DFT results

[MACE-MPA-0 (machine-learned potential)] In2Hf2O7 (space group C2/m): energy of formation = -2.7 eV/atom
[r2SCAN] AgZnVO4 (space group I-4): energy of formation = -1.8 eV/atom
[HSE06] Cd2MnPN4 (space group Fmm2): energy of formation = -0.1 eV/atom
[LDA] Ti2TaRh (space group Ama2) (remark: doubtful: it includes the strain energy of another functional's geometry): energy of formation = -0.4 eV/atom
[rSCAN] RbTlSc2Se4 (space group P-6m2) (remark: doubtful: it includes the strain energy of another functional's geometry): energy of formation = -1.6 eV/atom
[OFR2] HfTi3C2N2 (space group R-3m): energy of formation = -1.5 eV/atom
[r2SCAN] Cu3AsSe4 (space group P-43m): energy of formation = -0.2 eV/atom; vs experiment: Cu3AsSe4 (I-42m): formation enthalpy -146.3 kJ/mol (powder, 298 K, EMF)
[mBEEF] Cu3Ga (space group Fm-3m): energy of formation = -0.1 eV/atom
[r2SCAN] Ca2PtNiO6 (space group R-3): energy of formation = -1.8 eV/atom
[rev-vdW-DF2] NiGeSe2 (space group P4/nmm): energy of formation = 0.0 eV/atom
[RPA@r²SCAN] Ni3Zn2Sn (space group P-3m1) (remark: doubtful: it includes the strain energy of another functional's geometry): energy of formation = -0.2 eV/atom
[r2SCAN] MgB2S4 (space group I4/m): energy of formation = -0.7 eV/atom